Formula, Symmetry, System, Functional, Theoretical band gap [eV], observed
argutite (germania), -, -, TPSS, 1.3, "band gap = 4.68 eV (rutile, 10 K, optical absorption)"
aluminum arsenate (AlAsO4), P3_121, +2% biaxial strain in the (0001) plane, HSE03, 5.4, -
TaNbCo4, F-43m, spins ferromagnetic, LDA, 0.0, -
BiVSi2S2, P4mm, -, PBEsol, 0.0, -